r2SCAN meta-GGA gives a Sn-for-Ta substitution in intermetallic TiTa2 (I4/mmm) (on 1 of 18 sublattice sites) a substitutional energy of -1.20 eV.
r2SCAN meta-GGA predicts that zirconium tantalum carbide (Zr2Ta3C5) (R-3m) has a mean density of states in a window of roughly ±0.4 eV centred on EF of 0.264 states/eV per atom.
DFT-LDA predicts that HgB2SnO6 (R-3) has a V/N of 10.7 A^3/atom.
GGA-PBEsol gives the (110) surface of Sr2MgZn (P4/mmm) (8.2 Å film) (remark: doubtful) a mean density of states in a window of roughly ±0.2 eV centred on EF of 1.038 states/eV per atom.
HSE06 hybrid DFT gives a neutral Si-site vacancy (site 10 of 13) in Ge2Si13C (Cm) (vs. pure elements, 32 atoms/cell) (remark: doubtful: it includes the strain energy of another functional's geometry) an E_f of 3.33 eV.
optPBE-vdW gives a (001) slab of potassium osmium bromide (K2OsBr6) (C2/m) (11.9 Å thick) a workfunction of 5.29 eV.
r2SCAN meta-GGA predicts that Na substituting for Ge in α-cristobalite GeO2 (P41212) (1 in 8) has an average distance from the dopant site to its 4 nearest neighbors of 2.357 Å and a relative change in volume per atom of -1.008 %.
r2SCAN+D4 predicts that a neutral O interstitial in Ag3PSe4 (P-43n) (simulation box of 32 atoms) has a calculated widest band gap in the vicinity of the Fermi level of 0.562 eV and a calculated HOMO-LUMO gap of 0.000 eV.
WC gives a (100) slab of cesium sodium mercury telluride (CsNaHgTe2) (I-4m2) (11.9 Å thick) a specific surface energy of 0.34 J m-2.
HISS gives GeS (P63mc) a calculated direct gap Eg,dir of 1.508 eV. Measurements on GeS (Pnma) find a smallest direct gap of 1.6 eV (single crystal, room-temperature absorption).
GGA-PBEsol gives intermetallic TiPt4 (Imma) a heat of formation of -0.66 eV per atom.
HSE06 hybrid DFT gives a neutral Ge-site vacancy in yttrium rhodium aluminum germanide (YRhAl4Ge2) (R-3m) (simulation box of 32 atoms) a mean density of states in a window of roughly ±0.4 eV centred on EF of 0.238 states/eV per atom.
r2SCAN meta-GGA predicts that beta-MoNi4 (101) (8.9 Å thick) has a mean density of states in a window of roughly ±0.2 eV centred on EF of 0.991 states/eV per atom.
GGA-PBEsol gives the (010) surface of WV2IrO8 (Imm2) (9.9 Å film) a mean NN distance of 1.883 Å, a film thickness (nucleus to nucleus) of 9.164 Å and a separation of the closest pair of atoms of 1.791 Å.
HSE06 hybrid DFT gives the (110) surface of CaMgLa2 (P4/mmm) (8.5 Å film) a mean density of states in a window of roughly ±0.2 eV centred on EF of 0.628 states/eV per atom.
r2SCAN meta-GGA predicts that Mn substituting for Cu in θ-Al2Cu (I4/mcm) (25% Mn) has a length of lattice vector a of 6.016 Å, a lattice constant c of 4.840 Å, an average distance from the dopant site to its 10 nearest neighbors of 2.538 Å and a relative change in volume per atom of 1.365 %.
r2SCAN+D3(BJ) predicts that ordered WS1.5Te0.5 (C2/m) has a length of lattice vector a of 26.40 Å, a b of 3.257 Å, a lattice constant c of 5.601 Å, a volumetric mass density of 8.276 g/cm3, a mean NN distance of 2.453 Å and a conventional unit-cell parameter β of 99.76 deg.
SOGGA gives intermetallic LaIrIn4 (001) (Pmma) (7.4 Å thick) (remark: doubtful: it includes the strain energy of another functional's geometry) a specific surface energy of 1.10 J m-2.
GGA-PBEsol gives a neutral H interstitial in intermetallic VAu4 (Fmmm) (simulation box of 30 atoms) a mean density of states in a window of roughly ±0.4 eV centred on EF of 0.620 states/eV per atom, a total spin magnetic moment of the cell of 0.061 μB and a largest local magnetic moment (spin contribution) of 1.235 μB.
r2SCAN meta-GGA predicts that a neutral Te-on-Se antisite (site 6 of 6) in Hf2Se3Te (P3m1) (36-atom cell, from the pure elements) (remark: doubtful: it includes the strain energy of another functional's geometry) has an E_f of 0.98 eV.
GGA-PBEsol predicts that a neutral Mg antisite on the Al site in sodium magnesium aluminum sulfide (NaMg2AlS4) (I-42m) (vs. pure elements, 64 atoms/cell) has an E_f of 1.99 eV.
GGA-PBEsol gives the (11-20) surface of V2SnO6 (P-31m) (7.3 Å film) an ionization energy of 6.01 eV.
GGA-PBEsol predicts that magnesium lanthanum molybdenum oxide (MgLa2MoO6) (C2/m) has a mean density of states in a window of roughly ±0.4 eV centred on EF of 0.337 states/eV per atom, a spin polarization near EF of 93.56 % and a largest local magnetic moment (spin contribution) of 1.093 μB.
r2SCAN meta-GGA predicts that a 2D slab of tungsten telluride (WTe2) (P-6m2) (N = 2 layers) has a hole effective mass (harmonic mean over directions) of 0.391 m0.
GGA-PBEsol predicts that intermetallic Co5Pd (110) (P4/mmm) (7.2 Å thick) (remark: doubtful) has a spin polarization near EF of -79.78 %.
TM predicts that intermetallic Ti4WCo3 (P4/mmm) has a mean density of states in a window of roughly ±0.4 eV centred on EF of 1.017 states/eV per atom.
r2SCAN+rVV10 predicts that intermetallic V4Ru4Ni5 (100) (I4/m) (4.6 Å thick) has a specific surface energy of 3.28 J m-2.
OFR2 gives a Ge-for-Ni substitution (site 2 of 2) in ScSbNi2O6 (R3) (on 1 of 8 sublattice sites) a total spin magnetic moment of the cell of 2 μB and a largest local magnetic moment (spin contribution) of 1.535 μB.
AM05 predicts that calcium cadmium oxide (CaCdO2) (P4/mmm) has a mean density of states in a window of roughly ±0.4 eV centred on EF of 0.079 states/eV per atom.
SOGGA11 predicts that Co2Si3Ge (Pn-3m) has a heat of formation of -0.33 eV per atom.
GGA-PBEsol gives a Pd-for-W substitution in tungsten germanide (WGe2) (I4/mmm) (on 1 of 9 sublattice sites) a mean density of states in a window of roughly ±0.4 eV centred on EF of 0.272 states/eV per atom.
PBEsol+D3(BJ) gives intermetallic Au2Ga5 (001) (C2/c) (7.4 Å thick) (remark: doubtful: it includes the strain energy of another functional's geometry) a specific surface energy of 1.19 J m-2.